Calculated properties

Task: estimate the r2SCAN+rVV10 result for Si₂O₃(CN₂) [R32, no. 155].
Answer: atomic volume 18.3 A^3/atom

Q: What does r²SCAN give for AgAu4I4Cl [I212121]?
A: The atomic volume is 37.8 A^3/atom.

In the lab, CsInTe2 (C2/c) shows a volume of 42.56 Å³/atom (293 K, diffraction).
Q: What does r2SCAN+rVV10 give for cesium indium telluride (CsInTe₂) [I4/mcm, no. 140]?
A: The atomic volume is 38.8 A^3/atom.

Task: estimate the r2SCAN+U result for palladium chromium fluoride (PdCrF₆) [P1̄, no. 2].
Answer: atomic volume 12.0 A^3/atom